Relaxed structures from a DFT study of interstitial Ag in As2Se3 (C2/m)

They can include metastable forms and reference structures, such as a clean host or a free molecule. Learned potentials proposed many of the starting structures, and made any amorphous part.

A periodic cell (AgAs20Se30, charge -2, net moment 1 μB), relaxed in r2SCAN+rVV10:
51
Lattice="-0.8078 0 9.4708 6.8407 -9.333 0.0162 6.8407 9.333 0.0162" pbc="T T T"
Se 4.947 -1.861 0.305
Se 4.975 1.807 0.335
Se 5.084 5.548 0.265
Se 4.983 -5.563 0.379
Se 11.886 -0.003 0.419
As 9.543 -0.025 1.171
As 9.7 -3.638 1.341
As 2.626 -1.97 1.332
As 2.698 1.864 1.304
As 9.476 3.853 1.296
Se 7.24 -3.672 2.695
Se 7.03 -0.033 2.692
Se 6.882 3.769 2.673
Se 6.945 7.457 2.782
Se 7.125 -7.445 2.885
Se 10.127 1.936 3.05
Se 3.265 -3.765 3.075
Se 10.356 -1.811 3.226
Se 3.433 -0.073 3.2
Se 3.592 3.722 3.18
As 7.933 1.89 3.978
As 8.113 -1.819 4.063
As 1.259 -0.019 4.145
As 8.274 -5.624 4.185
As 7.533 5.572 4.191
Ag 5.429 -4.233 4.459
As 4.772 -6.567 5.222
As 4.81 1.901 5.392
As 5.094 5.61 5.377
As 4.931 -1.697 5.559
As 11.922 0.316 5.577
Se 2.514 1.904 6.186
Se 2.62 -1.909 6.274
Se 9.645 0.001 6.296
Se 9.573 3.575 6.293
Se 9.378 -3.693 6.426
Se 5.811 3.695 6.737
Se 5.882 -3.416 6.948
Se 5.786 0.21 6.881
Se 5.945 7.222 6.912
Se 6.058 -7.474 7.172
As 3.438 -3.737 8.049
As 10.342 -1.901 8.042
As 3.251 3.841 8.091
As 3.277 -0.006 8.263
As 10.239 1.886 8.264
Se 7.891 1.782 9.046
Se 7.818 5.624 9.078
Se 7.853 -5.55 9.242
Se 7.917 -1.891 9.171
Se 0.962 0.063 9.191

A periodic cell (AgAs20Se30, charge +2, net moment 1 μB), relaxed in r2SCAN+rVV10 with forces of up to 0.16 eV/Å left:
51
Lattice="-0.8078 0 9.4708 6.8407 -9.333 0.0162 6.8407 9.333 0.0162" pbc="T T T"
Se 4.989 -5.572 0.263
Se 11.872 0.103 0.337
Se 5.009 -1.899 0.354
Se 5.074 1.832 0.388
Se 5.117 5.693 0.396
As 9.632 -3.658 1.33
As 2.691 -1.876 1.31
As 9.563 0.014 1.339
As 2.607 1.944 1.413
As 9.498 3.726 1.353
Se 7.044 -7.061 2.494
Se 7.061 -3.461 2.535
Se 7.079 0.059 2.675
Se 7.071 3.674 2.673
Se 7.121 7.357 2.859
Se 3.457 -3.767 3.151
Se 3.611 -0.006 3.182
Se 10.292 1.897 3.197
Se 3.437 3.837 3.226
Se 10.289 -1.797 3.256
As 7.957 -5.296 3.913
As 7.989 -1.765 4.041
As 8.04 1.862 4.075
As 8.07 5.425 4.109
As 1.598 -0.541 4.312
Ag 7.386 -7.723 5.012
As 4.723 -5.546 5.415
As 4.908 -1.825 5.381
As 11.585 0.012 5.453
As 4.986 1.918 5.469
As 4.923 5.624 5.471
Se 2.555 -1.885 6.166
Se 9.334 3.759 6.29
Se 9.549 -3.73 6.404
Se 9.364 -0.036 6.364
Se 2.772 1.986 6.41
Se 5.749 -3.674 6.767
Se 5.856 -0.028 6.776
Se 5.936 3.771 6.825
Se 5.855 7.548 6.773
Se 5.66 -7.38 6.859
As 10.25 -1.855 8.206
As 10.019 1.827 8.194
As 3.337 -3.775 8.273
As 3.37 0.13 8.293
As 3.486 3.794 8.267
Se 7.968 -5.537 9.201
Se 7.927 -1.858 9.171
Se 1.02 0.12 9.236
Se 7.78 1.854 9.205
Se 7.834 5.655 9.226

A periodic cell (AgAs40Se60, charge -2, net moment 1 μB), relaxed in r2SCAN+rVV10:
101
Lattice="-13.6814 0 -0.0324 -6.0329 9.333 -9.487 -6.0329 -9.333 -9.487" pbc="T T T"
Se -13.914 0.067 -18.626
As -16.27 0.017 -17.671
Se -11.825 1.885 -16.251
Se -11.775 -1.835 -16.165
Se -18.689 0.006 -16.244
Se -15.465 -1.872 -15.809
Se -22.237 0.05 -15.699
Se -15.428 1.873 -15.709
As -10.86 3.773 -14.967
As -17.703 -1.856 -14.865
As -10.814 0.031 -14.815
As -17.669 1.895 -14.819
As -10.715 -3.79 -14.733
As -21.054 -1.808 -13.756
As -21.024 1.94 -13.681
As -14.258 3.704 -13.724
As -14.069 -3.743 -13.629
As -14.104 0.014 -13.636
Se -9.536 -5.65 -12.799
Se -16.469 3.746 -12.776
Se -16.306 -3.727 -12.683
Se -9.547 -1.857 -12.699
Se -16.348 -0.029 -12.696
Se -9.533 1.955 -12.644
Se -19.995 0.054 -12.362
Se -13.082 -5.605 -12.251
Se -19.997 -3.763 -12.326
Se -13.068 -1.858 -12.279
Se -13.158 1.89 -12.296
Se -19.94 3.797 -12.212
Se -9.997 5.545 -12.162
Se -13.324 5.593 -12.228
As -15.569 -1.836 -10.933
As -15.627 5.675 -10.948
As -8.752 -7.548 -10.752
As -15.502 -5.616 -10.824
As -8.641 -3.704 -10.813
As -8.658 -0.005 -10.758
As -15.584 1.933 -10.772
As -8.777 3.775 -10.845
As -8.849 7.334 -10.758
Se -17.858 -5.665 -9.869
Se -17.857 -1.878 -9.929
Se -17.935 1.975 -9.857
Se -11.076 -7.458 -9.792
Se -11.025 -0.017 -9.783
Se -11.017 -3.708 -9.71
Se -11.062 3.621 -9.717
Se -18.033 5.636 -9.676
Se -11.118 7.532 -9.696
Se -14.619 -3.802 -9.31
Se -7.709 -1.904 -9.329
Se -14.678 0.114 -9.287
Se -14.723 7.441 -9.292
Se -14.666 -7.48 -9.216
Se -7.823 -5.596 -9.228
Se -14.719 3.756 -9.225
Se -7.807 1.754 -9.149
Se -7.88 5.611 -9.078
As -16.993 -7.386 -8.252
As -16.889 -3.604 -8.249
As -16.961 -0.043 -8.16
As -10.162 1.799 -8.233
As -17.089 3.737 -8.244
As -17.101 7.436 -8.188
As -10.105 -5.525 -8.134
As -10.17 5.568 -8.073
As -10.112 -1.949 -8.047
Se -5.831 -3.767 -6.952
Se -12.417 -1.861 -6.77
Se -15.74 -1.814 -6.846
Se -5.796 -0.067 -6.793
Se -12.618 -5.573 -6.681
Se -12.581 1.844 -6.707
Se -12.67 5.592 -6.729
Se -5.743 3.677 -6.642
Se -16.249 -5.534 -6.351
Se -9.224 -3.74 -6.403
Se -16.205 1.779 -6.364
Se -9.39 3.762 -6.308
Se -16.195 5.59 -6.312
Se -9.27 -0.016 -6.226
As -11.635 3.719 -5.37
As -5.537 -1.974 -5.305
As -11.479 0.028 -5.273
As -4.712 1.793 -5.322
As -11.682 -3.73 -5.223
Ag -16.697 -2.795 -4.777
As -8.039 -1.87 -4.285
As -14.17 -3.627 -4.214
As -8.071 1.837 -4.187
As -14.923 3.703 -4.19
As -14.876 -0.04 -4.041
Se -10.313 1.861 -3.297
Se -3.454 -0.067 -3.172
Se -10.479 -1.861 -3.126
Se -7.09 -0.029 -2.836
Se -13.915 1.849 -2.755
Se -13.87 -1.831 -2.569
As -9.601 -0.072 -1.377
Se -11.886 -0.003 -0.291

A periodic cell (AgAs40Se60, charge +1), relaxed in r2SCAN+rVV10:
101
Lattice="-13.6814 0 -0.0324 -6.0329 9.333 -9.487 -6.0329 -9.333 -9.487" pbc="T T T"
Se -13.916 -0.005 -18.657
As -16.257 -0.014 -17.668
Se -11.842 -1.863 -16.284
Se -11.817 1.878 -16.263
Se -18.701 -0.016 -16.229
Se -15.442 -1.864 -15.805
Se -22.272 -0.009 -15.811
Se -15.48 1.883 -15.822
As -10.853 -3.73 -14.91
As -17.676 -1.871 -14.868
As -10.852 -0.002 -14.904
As -17.703 1.855 -14.857
As -10.793 3.706 -14.86
As -14.087 -3.735 -13.644
As -20.987 -1.839 -13.629
As -14.08 0.014 -13.635
As -20.929 1.869 -13.587
As -14.106 3.739 -13.625
Se -9.543 -5.598 -12.662
Se -16.299 -3.733 -12.66
Se -9.542 -1.868 -12.662
Se -16.303 -0.016 -12.67
Se -9.51 1.876 -12.681
Se -16.34 3.732 -12.687
Se -9.501 5.601 -12.668
Se -13.06 -5.612 -12.286
Se -19.939 -3.733 -12.309
Se -13.06 -1.856 -12.284
Se -13.081 1.885 -12.264
Se -13.095 5.599 -12.257
Se -19.964 -0.01 -12.226
Se -19.939 3.73 -12.208
As -8.895 -3.74 -10.862
As -8.764 -7.507 -10.795
As -15.48 -5.619 -10.844
As -15.477 -1.855 -10.843
As -8.764 0.035 -10.795
As -15.525 1.882 -10.824
As -8.733 3.745 -10.792
As -15.541 5.597 -10.829
As -8.732 7.45 -10.79
Se -17.816 -5.664 -9.864
Se -17.815 -1.802 -9.863
Se -11.101 -7.497 -9.814
Se -11.142 -3.734 -9.843
Se -11.102 0.03 -9.815
Se -17.866 1.873 -9.835
Se -11.074 3.748 -9.811
Se -17.883 5.6 -9.838
Se -11.073 7.453 -9.811
Ag -6.034 -3.732 -9.476
Se -14.649 -7.495 -9.191
Se -14.607 -3.732 -9.161
Se -14.648 0.032 -9.192
Se -7.883 1.874 -9.17
Se -14.675 3.748 -9.195
Se -7.867 5.6 -9.167
Se -14.675 7.453 -9.194
Se -7.934 -5.662 -9.142
Se -7.934 -1.801 -9.142
As -16.986 -7.5 -8.211
As -10.273 -5.609 -8.163
As -10.271 -1.847 -8.162
As -16.985 0.042 -8.211
As -10.223 1.887 -8.184
As -17.016 3.751 -8.214
As -10.209 5.604 -8.176
As -17.016 7.455 -8.213
As -16.851 -3.726 -8.143
Se -5.784 -0.006 -6.776
Se -5.809 3.733 -6.798
Se -12.69 -5.609 -6.721
Se -5.811 -3.732 -6.688
Se -12.691 -1.854 -6.72
Se -12.668 1.887 -6.741
Se -12.655 5.601 -6.748
Se -16.206 -5.597 -6.342
Se -9.452 -3.732 -6.345
Se -16.205 -1.867 -6.341
Se -9.449 -0.013 -6.335
Se -16.24 1.878 -6.324
Se -9.41 3.732 -6.318
Se -16.248 5.601 -6.337
As -11.664 -3.73 -5.361
As -4.761 -1.835 -5.374
As -11.672 0.016 -5.369
As -4.82 1.873 -5.418
As -11.644 3.742 -5.38
As -14.896 -3.735 -4.095
As -8.073 -1.875 -4.138
As -14.895 -0.004 -4.099
As -8.046 1.852 -4.149
As -14.953 3.705 -4.139
Se -10.307 -1.864 -3.2
Se -3.476 -0.009 -3.194
Se -10.269 1.881 -3.183
Se -7.049 -0.019 -2.778
Se -13.907 -1.865 -2.72
Se -13.931 1.875 -2.739
As -9.493 -0.02 -1.334
Se -11.834 -0.006 -0.347

A periodic cell (AgAs40Se60, charge -1), relaxed in r2SCAN+rVV10:
101
Lattice="-13.6814 0 -0.0324 -6.0329 9.333 -9.487 -6.0329 -9.333 -9.487" pbc="T T T"
Se -13.892 0.035 -18.652
As -16.195 0.01 -17.644
Se -11.822 -1.849 -16.199
Se -18.675 -0.02 -16.241
Se -11.848 1.878 -16.231
Se -15.396 -1.835 -15.786
Se -22.278 0.031 -15.819
Se -15.47 1.904 -15.819
As -17.668 -1.819 -14.884
As -17.759 1.902 -14.933
As -10.864 3.743 -14.874
As -10.807 -3.716 -14.805
As -10.831 0.009 -14.833
As -20.97 -1.864 -13.651
As -14.114 -3.734 -13.623
As -14.108 0.015 -13.618
As -20.909 1.867 -13.617
As -14.06 3.76 -13.56
Se -9.544 -5.61 -12.703
Se -16.321 -3.746 -12.66
Se -9.533 -1.853 -12.739
Se -16.328 0.029 -12.67
Se -16.295 3.815 -12.652
Se -9.469 5.583 -12.655
Se -9.467 1.895 -12.647
Se -13.06 -5.614 -12.264
Se -19.962 -3.726 -12.278
Se -13.097 -1.857 -12.259
Se -19.936 -0.014 -12.267
Se -19.887 3.729 -12.276
Se -13.09 1.89 -12.229
Se -13.005 5.56 -12.135
As -15.517 -5.594 -10.762
As -8.763 -3.779 -10.805
As -15.565 -1.865 -10.838
As -8.713 0.046 -10.775
As -15.571 1.887 -10.82
As -8.724 7.437 -10.834
As -8.83 -7.452 -10.722
As -8.658 3.674 -10.749
As -15.484 5.566 -10.72
Se -17.875 -5.592 -9.853
Se -11.106 -3.781 -9.898
Se -17.9 -1.866 -9.853
Se -11.116 -7.518 -9.805
Se -11.079 0.046 -9.846
Se -17.902 1.87 -9.842
Se -10.997 3.727 -9.796
Se -17.853 5.615 -9.826
Se -11.014 7.434 -9.817
Se -7.9 -5.599 -9.206
Se -14.697 -3.713 -9.179
Se -7.874 -1.901 -9.208
Se -14.698 0.022 -9.195
Se -7.814 1.82 -9.182
Se -7.799 5.611 -9.167
Se -14.667 -7.397 -9.078
Se -14.686 3.711 -9.14
Se -14.64 7.459 -9.055
As -10.215 -1.885 -8.304
As -17.007 -7.456 -8.19
As -17.046 -3.73 -8.225
As -17.025 0.012 -8.215
As -17.041 3.737 -8.197
As -10.121 5.605 -8.208
As -16.995 7.474 -8.165
As -10.356 -5.583 -8.114
As -10.311 1.834 -8.083
Se -12.795 -1.948 -7.154
Se -12.69 2.184 -6.998
Se -12.693 -5.788 -6.898
Se -12.632 5.791 -6.857
Se -5.813 -3.731 -6.763
Se -5.806 -0.012 -6.74
Se -5.796 3.735 -6.729
Se -9.488 -3.719 -6.411
Se -9.444 -0.181 -6.356
Se -16.268 -5.592 -6.335
Se -16.243 -1.864 -6.327
Se -16.25 1.854 -6.344
Se -9.414 3.721 -6.3
Se -16.238 5.587 -6.328
As -11.716 -3.427 -5.509
As -11.729 3.885 -5.547
As -4.802 -1.865 -5.36
As -4.804 1.861 -5.372
As -11.495 -0.944 -5.317
Ag -12.347 1.289 -4.561
As -14.901 -3.772 -4.169
As -15.027 -0.04 -4.168
As -8.013 1.845 -4.103
As -14.943 3.736 -4.121
As -7.946 -1.874 -3.976
Se -3.549 -0.055 -3.173
Se -10.193 1.828 -3.082
Se -10.132 -1.836 -2.954
Se -13.905 -1.875 -2.839
Se -6.954 0.025 -2.693
Se -14.005 1.872 -2.69
As -9.422 -0.013 -1.221
Se -11.792 -0.017 -0.361

A periodic cell (AgAs40Se60, charge -3), relaxed in r2SCAN+rVV10:
101
Lattice="-13.6814 0 -0.0324 -6.0329 9.333 -9.487 -6.0329 -9.333 -9.487" pbc="T T T"
Se -13.908 0.054 -18.692
As -16.26 0.016 -17.817
Se -18.722 -0.012 -16.315
Se -11.869 -1.87 -16.196
Se -11.798 1.873 -16.155
Se -15.564 1.933 -16.02
Se -22.275 -0.015 -15.862
Se -15.407 -1.782 -15.823
As -17.746 1.892 -15.02
As -10.818 -3.729 -14.854
As -17.635 -1.819 -14.913
As -10.796 -0.034 -14.825
As -10.643 3.688 -14.84
As -20.918 -1.841 -13.66
As -20.949 1.869 -13.718
As -14.155 2.796 -13.705
As -13.974 -3.694 -13.579
As -13.939 0.314 -13.49
Se -9.522 1.894 -12.795
Se -9.5 -5.561 -12.723
Se -16.262 -3.686 -12.668
Se -9.48 -1.852 -12.733
Se -16.21 3.574 -12.67
Se -16.186 0.028 -12.632
Se -9.729 5.583 -12.52
Se -13.07 -5.634 -12.273
Se -19.913 -3.713 -12.311
Se -19.909 0.033 -12.324
Se -19.938 3.735 -12.343
Se -12.985 -2.077 -12.122
Se -13.091 5.898 -12.004
Se -12.88 1.797 -11.835
As -8.838 3.869 -10.957
As -15.403 5.567 -10.962
As -8.822 7.362 -10.977
As -15.544 -5.597 -10.863
As -8.735 -3.712 -10.854
As -15.35 -1.851 -10.9
As -8.73 -7.483 -10.787
As -8.67 0.027 -10.685
As -15.493 1.88 -10.734
Se -11.077 -7.515 -9.946
Se -17.851 -5.567 -9.873
Se -11.028 -3.629 -9.867
Se -17.786 -1.852 -9.867
Se -17.839 1.846 -9.855
Se -10.995 0.055 -9.787
Se -17.967 5.564 -9.821
Se -11.098 7.461 -9.794
Se -11.077 3.75 -9.73
Se -7.868 5.612 -9.265
Se -14.702 -7.51 -9.203
Se -7.859 -5.605 -9.239
Se -14.585 -3.775 -9.227
Se -7.793 -1.856 -9.212
Se -7.816 1.837 -9.155
Se -14.656 3.793 -9.163
Se -14.751 7.468 -9.214
Se -14.601 -0.023 -9.116
As -16.888 -3.709 -8.296
As -17.041 3.804 -8.265
As -17.104 7.395 -8.273
As -16.992 -7.49 -8.209
As -10.175 -5.478 -8.177
As -16.935 -0.029 -8.244
As -10.139 1.877 -8.209
As -10.145 5.655 -8.165
As -10.095 -1.957 -8.081
Se -12.757 -5.572 -6.856
Se -5.643 -3.702 -6.878
Se -12.66 -1.865 -6.761
Se -5.761 0.005 -6.732
Se -12.599 1.874 -6.717
Se -5.794 3.728 -6.727
Se -12.61 5.649 -6.737
Se -9.456 -3.781 -6.485
Se -16.114 -5.641 -6.413
Se -16.16 -1.874 -6.367
Se -16.25 5.631 -6.412
Se -9.373 -0.037 -6.264
Se -16.204 1.883 -6.296
Se -9.354 3.779 -6.304
As -4.723 -1.863 -5.432
As -11.593 -0.009 -5.355
As -4.761 1.869 -5.358
As -11.57 3.75 -5.372
As -12.222 -3.762 -5.246
Ag -7.319 -4.28 -5.008
As -14.601 -3.74 -4.373
As -14.951 0.014 -4.258
As -8.059 1.906 -4.152
As -14.911 3.739 -4.196
As -8.013 -1.714 -4.004
Se -3.489 -0.026 -3.281
Se -10.305 -1.89 -3.211
Se -10.327 1.904 -3.24
Se -13.929 -1.886 -2.853
Se -13.914 1.868 -2.858
Se -7.065 0.167 -2.695
As -9.584 -0.028 -1.33
Se -11.904 0.01 -0.388

A periodic cell (AgAs40Se60, net moment 1 μB), relaxed in r2SCAN+rVV10:
101
Lattice="-13.6814 0 -0.0324 -6.0329 9.333 -9.487 -6.0329 -9.333 -9.487" pbc="T T T"
Se -13.893 0.028 -18.673
As -16.194 0.009 -17.672
Se -11.839 -1.843 -16.218
Se -18.683 0.042 -16.246
Se -11.845 1.885 -16.236
Se -15.416 -1.826 -15.796
Se -22.292 0.024 -15.805
Se -15.44 1.896 -15.82
As -17.68 -1.789 -14.898
As -10.852 0.022 -14.852
As -17.694 1.89 -14.903
As -10.852 3.752 -14.866
As -10.841 -3.714 -14.837
As -14.113 -3.724 -13.614
As -20.939 -1.838 -13.629
As -14.094 0.021 -13.608
As -20.92 1.877 -13.609
As -14.08 3.756 -13.577
Se -9.535 -5.583 -12.691
Se -16.322 -3.735 -12.65
Se -9.501 -1.852 -12.69
Se -16.323 0.028 -12.667
Se -16.313 3.797 -12.65
Se -9.487 5.589 -12.659
Se -9.478 1.889 -12.641
Se -13.073 -5.609 -12.268
Se -19.944 -3.713 -12.276
Se -13.095 -1.854 -12.251
Se -19.911 3.737 -12.261
Se -19.932 0.011 -12.245
Se -13.094 1.897 -12.229
Se -13.043 5.591 -12.177
As -8.83 -7.469 -10.787
As -15.515 -5.568 -10.77
As -8.734 -3.721 -10.847
As -15.551 -1.853 -10.82
As -8.714 0.054 -10.759
As -15.571 1.891 -10.819
As -8.683 3.693 -10.756
As -8.715 7.445 -10.822
As -15.51 5.578 -10.728
Se -11.06 -3.759 -9.907
Se -11.106 -7.497 -9.825
Se -17.869 -5.577 -9.832
Se -17.889 -1.856 -9.835
Se -11.077 0.028 -9.834
Se -17.903 1.875 -9.834
Se -11.025 3.744 -9.804
Se -17.873 5.621 -9.821
Se -11.027 7.461 -9.827
Se -7.881 -5.604 -9.195
Se -14.677 -3.706 -9.168
Se -7.848 -1.88 -9.202
Se -14.687 0.029 -9.182
Se -14.696 3.743 -9.156
Se -7.813 5.622 -9.168
Se -14.666 -7.428 -9.11
Se -7.847 1.856 -9.145
Se -14.66 7.471 -9.078
As -10.189 -1.888 -8.289
As -17.009 -7.447 -8.179
As -10.195 -5.581 -8.203
As -17.029 -3.718 -8.21
As -17.019 0.023 -8.208
As -17.052 3.748 -8.191
As -10.138 5.626 -8.205
As -17.013 7.483 -8.163
As -10.305 1.869 -8.111
Se -12.746 -2.032 -7.078
Se -12.736 2.22 -7.017
Se -12.705 -5.733 -6.863
Se -12.658 5.838 -6.887
Se -5.806 -3.721 -6.757
Se -5.808 0.003 -6.744
Se -5.81 3.748 -6.744
Se -9.487 -3.76 -6.389
Se -9.457 -0.131 -6.352
Se -16.26 -5.589 -6.323
Se -16.241 -1.848 -6.305
Se -16.256 1.881 -6.332
Se -9.449 3.747 -6.315
Se -16.258 5.607 -6.324
As -11.787 -3.753 -5.595
As -11.767 3.925 -5.576
As -4.81 -1.856 -5.368
As -4.814 1.873 -5.378
As -11.476 -0.876 -5.295
Ag -12.33 1.353 -4.601
As -14.911 -3.756 -4.156
As -15.021 -0.027 -4.173
As -8.037 1.857 -4.114
As -14.943 3.76 -4.131
As -7.995 -1.872 -4.03
Se -3.547 -0.025 -3.168
Se -10.216 1.862 -3.075
Se -10.206 -1.864 -3.031
Se -13.913 -1.86 -2.836
Se -7.002 0.013 -2.733
Se -14.005 1.893 -2.704
As -9.46 -0.013 -1.235
Se -11.817 0.009 -0.344

A periodic cell (AgAs20Se30, charge +1), relaxed in r2SCAN+rVV10 with forces of up to 0.12 eV/Å left:
51
Lattice="-0.8078 0 9.4708 6.8407 -9.333 0.0162 6.8407 9.333 0.0162" pbc="T T T"
Se 5.039 -5.699 0.339
Se 11.804 -0.035 0.31
Se 5.022 5.638 0.339
Se 5.14 -1.921 0.371
Se 5.13 1.873 0.363
As 2.808 -1.915 1.312
As 2.796 1.865 1.319
As 9.534 -3.781 1.351
As 9.479 -0.035 1.387
As 9.549 3.721 1.352
Se 7.098 -7.464 2.611
Se 7.107 7.395 2.609
Se 7.096 -3.801 2.771
Se 7.094 -0.025 2.797
Se 7.108 3.741 2.76
Se 3.485 -3.745 3.228
Se 10.284 -1.898 3.231
Se 3.487 -0.03 3.222
Se 10.29 1.83 3.243
Se 3.48 3.688 3.213
As 1.185 -0.033 3.845
As 8.082 -5.652 4.106
As 8.063 -1.92 4.146
As 8.064 1.86 4.144
As 8.083 5.59 4.106
As 4.809 -5.607 5.376
As 11.421 -0.025 5.397
As 4.819 5.551 5.388
As 5.016 -1.877 5.472
As 5.017 1.821 5.476
Se 9.432 -3.831 6.279
Se 2.774 -1.932 6.328
Se 9.248 -0.027 6.337
Se 2.77 1.869 6.324
Se 9.434 3.774 6.299
Ag 0.783 -0.041 6.438
Se 5.652 -7.507 6.788
Se 5.899 -3.815 6.757
Se 5.894 3.753 6.772
Se 5.649 7.441 6.802
Se 5.939 -0.025 6.892
As 3.427 -3.791 8.193
As 3.409 3.723 8.195
As 10.078 -1.896 8.253
As 3.542 -0.033 8.268
As 10.086 1.838 8.255
Se 7.924 -5.658 9.172
Se 1.119 -0.035 9.195
Se 7.942 5.588 9.18
Se 7.776 -1.92 9.278
Se 7.784 1.866 9.279

A periodic cell (AgAs20Se30, charge +1), relaxed in r2SCAN+rVV10 with forces of up to 0.14 eV/Å left:
51
Lattice="-0.8078 0 9.4708 6.8407 -9.333 0.0162 6.8407 9.333 0.0162" pbc="T T T"
Se 5.212 -1.865 0.179
Se 5.055 -5.576 0.309
Se 11.874 0.091 0.305
Se 5.054 1.845 0.311
Se 5.033 5.509 0.285
As 9.498 -3.807 1.214
As 9.5 0.078 1.217
As 2.895 -1.866 1.299
As 2.765 1.835 1.33
As 9.605 3.765 1.346
Ag 11.888 -1.869 2.059
Se 6.937 -3.781 2.541
Se 6.935 0.049 2.543
Se 7.096 -7.514 2.76
Se 7.095 3.781 2.76
Se 7.443 7.465 2.775
Se 10.228 1.814 3.214
Se 3.388 3.783 3.196
Se 3.575 -3.797 3.27
Se 3.573 0.062 3.27
Se 9.96 -1.868 3.655
As 7.589 -1.867 3.948
As 7.969 -5.573 4.007
As 7.967 1.839 4.007
As 1.359 0.06 4.185
As 8.202 5.537 4.201
As 4.825 -5.621 5.369
As 4.807 -1.867 5.384
As 11.603 -0.014 5.396
As 4.824 1.888 5.368
As 4.763 5.61 5.379
Se 2.581 -1.866 6.275
Se 2.576 1.892 6.265
Se 9.419 3.707 6.282
Se 9.394 -3.74 6.402
Se 9.395 0.006 6.401
Se 5.789 -3.766 6.734
Se 5.787 0.033 6.734
Se 5.801 7.464 6.681
Se 5.758 -7.507 6.784
Se 5.757 3.771 6.783
As 10.178 -1.87 8.142
As 10.161 1.887 8.077
As 3.316 3.71 8.061
As 3.429 -3.736 8.173
As 3.429 0.002 8.175
Se 7.875 -1.868 9.088
Se 7.841 -5.63 9.182
Se 7.842 1.895 9.183
Se 1.085 -0.059 9.255
Se 7.927 5.655 9.27

A periodic cell (AgAs20Se30, charge +1), relaxed in r2SCAN+rVV10 with forces of up to 0.16 eV/Å left:
51
Lattice="-0.8078 0 9.4708 6.8407 -9.333 0.0162 6.8407 9.333 0.0162" pbc="T T T"
Se 5.085 -5.508 0.259
Se 4.911 -1.777 0.293
Se 11.967 0.053 0.352
Se 4.913 1.848 0.402
Se 5.03 5.515 0.364
As 9.633 -0.023 1.227
As 9.59 3.812 1.192
As 2.581 -1.925 1.284
As 2.61 1.805 1.336
As 9.419 -3.746 1.448
Se 7.002 -3.327 2.452
Se 7.129 0.217 2.678
Se 7.101 3.713 2.747
Se 6.993 7.359 2.686
Se 7.052 -7.58 2.899
Se 3.413 -3.666 3.095
Se 3.378 -0.056 3.109
Se 10.273 -1.839 3.234
Se 3.489 3.707 3.183
Se 10.39 1.851 3.381
As 7.972 -1.71 3.97
As 1.178 -0.197 4.084
As 8.026 1.931 4.145
As 8.031 5.579 4.072
As 8.317 -6.06 4.38
Ag 6.459 -4.303 4.77
As 4.559 -6.05 5.116
As 11.691 -0.193 5.421
As 4.845 1.932 5.358
As 4.841 5.579 5.434
As 4.89 -1.714 5.529
Se 2.482 1.852 6.121
Se 2.591 -1.839 6.267
Se 9.385 3.709 6.313
Se 9.457 -3.664 6.406
Se 9.49 -0.056 6.395
Se 5.818 -7.575 6.599
Se 5.739 0.212 6.82
Se 5.775 3.713 6.756
Se 5.877 7.361 6.817
Se 5.861 -3.321 7.06
As 3.445 -3.749 8.057
As 10.287 -1.925 8.221
As 10.258 1.804 8.162
As 3.235 -0.026 8.272
As 3.279 3.81 8.31
Se 0.902 0.048 9.15
Se 7.956 1.847 9.097
Se 7.833 5.513 9.142
Se 7.784 -5.51 9.242
Se 7.956 -1.779 9.209

A periodic cell (AgAs20Se30, charge -1), relaxed in r2SCAN+rVV10:
51
Lattice="-0.8078 0 9.4708 6.8407 -9.333 0.0162 6.8407 9.333 0.0162" pbc="T T T"
Se 5.07 -1.874 0.336
Se 5.123 1.888 0.306
Se 5.067 5.649 0.344
Se 4.965 -5.609 0.444
Se 11.802 0.054 0.471
As 9.6 -3.716 1.307
As 2.765 -1.838 1.288
As 2.812 1.888 1.316
As 9.4 -0.012 1.413
As 9.399 3.786 1.405
Se 6.96 -0.547 2.598
Se 6.969 4.324 2.593
Se 7.161 -7.444 2.759
Se 7.134 -3.899 2.799
Se 7.138 7.674 2.796
Se 3.462 -3.715 3.236
Se 10.292 -1.84 3.242
Se 9.687 1.886 3.214
Se 3.564 0.017 3.299
As 7.235 1.89 3.33
Se 3.566 3.76 3.304
As 8.131 -5.66 4.141
As 8.031 -2.026 4.134
As 1.288 0.1 4.122
As 8.04 5.801 4.132
As 4.826 -1.894 5.365
As 4.732 1.89 5.365
As 4.836 5.665 5.377
As 4.844 -5.632 5.467
As 11.696 0.072 5.492
Ag 7.691 1.871 5.854
Se 2.636 -1.865 6.342
Se 9.482 -3.689 6.36
Se 9.46 -0.058 6.376
Se 2.551 1.889 6.424
Se 9.451 3.825 6.375
Se 5.844 -3.779 6.711
Se 5.848 7.554 6.727
Se 5.753 -0.01 6.752
Se 5.759 3.785 6.752
Se 5.785 -7.443 6.89
As 3.368 -3.725 8.228
As 3.405 0.026 8.163
As 3.402 3.746 8.17
As 10.209 -1.838 8.251
As 10.174 1.885 8.391
Se 7.894 -1.96 9.117
Se 7.896 5.73 9.115
Se 1.076 0.06 9.242
Se 7.792 1.893 9.212
Se 7.916 -5.623 9.252
